SOGGA predicts that a neutral Ni-on-Ga antisite in Fe6NiGaN2 (space group Fm-3m) (40-atom cell, from the pure elements) (remark: doubtful: it includes the strain energy of another functional's geometry) has a formation energy of 0.98 eV. r2SCAN+rVV10 gives Ag4Cu (space group P4/mmm, No. 123) a mean atomic volume of 15.8 Å^3/atom. HSEsol gives the (100) surface of ZrNbSb (space group Pnma) (3.7 Å film) (remark: doubtful: it includes the strain energy of another functional's geometry) a surface energy of 2.19 J m⁻². DFT (PBEsol) gives Mn6Co5Ge (space group Cmmm, No. 65) a mean atomic volume of 11.5 Å^3/atom. HSE06 hybrid DFT gives Mo2Ga2C (space group P63/mmc) a density of electronic states g(E) within roughly 0.4 eV on either side of the Fermi level of 0.318 states/eV per atom. r2SCAN+SOC gives a Na substitutional on Zr (NaZr) (8-fold site) in Zr5CuSb3 (space group P63/mcm, No. 193) (substitution level 1/20) a density of electronic states g(E) within roughly 0.4 eV on either side of the Fermi level of 0.527 states/eV per atom. HSE06 hybrid DFT gives a (100)-oriented RbLi2F3 surface (space group I4/mmm, No. 139) (5.8 Å thick film) a conduction band minimum below the vacuum level of 0.85 eV. As measured, undoped BaZr0.5Ti0.5O3 (alloy, Pm-3m) has a band gap of 3.3 eV (diffuse reflectance). EV93 predicts that a neutral vacant O site (VO) (next to 1 Ti and 1 Zr) in ordered BaZr0.5Ti0.5O3 (space group P4mm, No. 99) (30-atom simulation cell) (remark: doubtful: the moment doesn't fit the electron count, so bands are partly filled on this k-mesh) has a computed maximum bandgap in the neighbourhood of the Fermi energy of 2.046 eV and a computed occupied-unoccupied gap of 0.000 eV. rMGGAC gives FrCrSe2 (space group R3m, No. 160) a net magnetization of 0.75 μB/atom. DFT (PBEsol) gives a (101)-oriented Ta4FeZn surface (space group P4/mcc, No. 124) (7.8 Å thick film) a surface energy of 2.78 J m⁻². r2SCAN meta-GGA gives a Sn substitutional on Ir (SnIr) in A15 Mo3Ir (substitution level 1/8) a unit-cell parameter a of 4.983 angstrom, an average of the 12 shortest interatomic distances from the doping site of 2.820 angstrom and a ΔV/V (per-atom volumes) of 0.955 %. DFT (PBEsol) predicts that a Te substitutional on S (TeS) (next to 5 Ag) in Ba2LaAg5S6 (space group C2/m, No. 12) (substitution level 1/12) (remark: doubtful: it relaxed to a cell whose proportions differ from the given one's by over 8%) has a computed maximum bandgap in the neighbourhood of the Fermi energy of 1.069 eV and a computed occupied-unoccupied gap of 1.069 eV. DFT (PBEsol) predicts that a (110)-oriented slab of Ti3V (thickness: approx. 11 Å) has a vacuum work function of 3.42 eV. DFT (PBEsol) gives Al substituting for Pt (next to 8 Pt and 4 Zn) in Pt5Pd2Zn (space group I4/mmm) (1 in 25) a density of electronic states g(E) within roughly 0.4 eV on either side of the Fermi level of 0.914 states/eV per atom. r2SCAN meta-GGA gives CuInSnTe2Se2 (space group P1, No. 1) a hole effective mass (harmonic mean over directions) of 0.198 m₀ and a ΔH_mix relative to CuInSnTe4 (I-4) and CuInSnSe4 (I-4) of 7.235 meV per atom. r2SCAN meta-GGA gives Zr2Ti3Ge4 (space group P21/c) a formation energy from the elements of -0.90 eV per atom. r2SCAN meta-GGA predicts that a (110)-oriented slab of Zr4NS (thickness ≈ 8 Å, indexed as {100} in the underlying tetragonal cell, O substituted for the outermost S) has a computed band-gap energy of 0.00 eV. BEEF-vdW predicts that a Cr substitutional on vanadium (Cr_V) in VPd2Cu (space group Fmmm, No. 69) (substitution level 1/8) has a density of electronic states g(E) within roughly 0.4 eV on either side of the Fermi level of 0.794 states/eV per atom, a spin polarization near the Fermi level of -1.24 %, a total spin magnetic moment of the cell of 1.212 Bohr magnetons and a largest single-site spin moment (m_max) of 3.177 Bohr magnetons. r2SCAN meta-GGA predicts that a neutral vacant Ag site (VAg) (site 2 of 2) in NaAg2SbBr6 (space group R3, No. 146) (30-atom simulation cell) has a mean outward NN displacement Δr around the defect of 0.059 angstrom and a greatest distance moved by any host atom of 0.257 angstrom. HSE06 hybrid DFT gives a neutral Mn antisite on the Co site (MnCo) in MnFe4CoNi2 (space group P2/m, No. 10) (32-atom cell, chemical potentials of the pure elements) (remark: doubtful: it includes the strain energy of another functional's geometry) a formation energy of 2.29 eV. r2SCAN meta-GGA predicts that a (101)-oriented NiAu surface (space group P4/nmm, No. 129) (10.4 Å thick film) has a net magnetization of 0.40 μB/atom. DFT (PBEsol) predicts that LiCaSi2 (space group Pnma, No. 62) has a density of electronic states g(E) within roughly 0.4 eV on either side of the Fermi level of 0.293 states/eV per atom. BEEF-vdW predicts that Y3AuAl3Ge2 (space group P-62m, No. 189) has a density of electronic states g(E) within roughly 0.2 eV on either side of the Fermi level of 0.491 states/eV per atom. r2SCAN meta-GGA predicts that a (110)-oriented Y4AgAl3 surface (space group P4/mmm, No. 123) (12.6 Å thick film) has a surface energy of 1.15 J m⁻². PET-OMat-S (machine-learned potential) gives a neutral Te antisite on the Se site (TeSe) (site 2 of 3) in ordered GaTe0.125Se0.375S0.5 (space group Pm, No. 6) (32-atom cell, chemical potentials of the pure elements) (remark: doubtful: it includes the strain energy of another functional's geometry) a formation energy of 0.73 eV. r2SCAN+rVV10 predicts that CuHg2BS4 (space group I-4, No. 82) has a formation energy from the elements of -0.38 eV per atom. r2SCAN+D3(BJ)-ATM gives V2MoAu (space group P4/mmm, No. 123) a density of electronic states g(E) within roughly 0.4 eV on either side of the Fermi level of 1.037 states/eV per atom. MACE-MPA-0 (machine-learned potential) gives a neutral vacant O site (VO) (next to 1 Ge and 1 Si) in ordered Ge0.5Si0.5O2 (space group P2221, No. 17) (24-atom cell, chemical potentials of the pure elements) a formation energy of 4.40 eV. DFT-LDA predicts that a neutral Te vacancy in Ag3GaTe4 (space group I-42m) (32-atom cell, from the pure elements) (remark: doubtful: it includes the strain energy of another functional's geometry) has a formation energy of 1.30 eV. rMS-RPBEl predicts that a (100)-oriented BaCoNiP2 surface (space group I-4m2, No. 119) (7.6 Å thick film) has a vacuum work function of 3.41 eV. SCAN predicts that a sheet of In3GaTe2Se2 (remark: doubtful) has a valence band maximum below the vacuum level of 5.85 eV. r2SCAN meta-GGA predicts that a Se substitutional on Te (SeTe) in stannite Cu2HgSnTe4 (substitution level 1/16) has a unit-cell parameter a of 6.240 angstrom, a unit cell dimension c of 12.29 angstrom, an average of the 4 shortest interatomic distances from the doping site of 2.569 angstrom and a ΔV/V (per-atom volumes) of -1.210 %.